Simulation summary

Hf$_{2}$Au [I4/mmm] was studied in LDA, where its mean atomic volume equals 19.3 Å³ per atom. Measurements on it find a volume of 20.19 Å³/atom (diffraction).

Within PBE, ordered ScIn$_{0.5}$Ga$_{0.5}$O$_{3}$ [R3] (ε$_{biax}$ = -2.25% in the (10-10) plane) is found to have a mean atomic volume of 11.5 Å³ per atom.

ordered Zr$_{0.5}$Ti$_{0.5}$N [P3m1] (ε$_{biax}$ = +1% in the (0001) plane) was studied in LDA, where its mean atomic volume equals 10.5 Å³ per atom.

Al$_{2}$B$_{2}$As$_{3}$P [P-6m2] was studied in PBE+D3(BJ), where its mean atomic volume equals 17.0 Å³ per atom.

Within PBE, BiSbAs$_{2}$O$_{10}$ [P-1] is found to have a mean atomic volume of 14.8 Å³ per atom.

Within PBEsol, NaBiZr$_{2}$O$_{6}$ [R3] (ε$_{biax}$ = -2% in the (10-10) plane) is found to have a mean atomic volume of 13.2 Å³ per atom.

Within PBEsol+D3, diantimony tritelluride [R-3m] (ε$_{biax}$ = +1% in the (0001) plane) is found to have a mean atomic volume of 30.8 Å³ per atom. As measured, unstrained Sb2Te3 (R-3m) has a volume of 31.97 Å³/atom (302 K, diffraction).

Sb2AsPO10 [C2] (-1.5% uniaxial strain along [001]) was studied in PET-OMAD-S (machine-learned potential), where its mean atomic volume equals 13.0 Å³ per atom.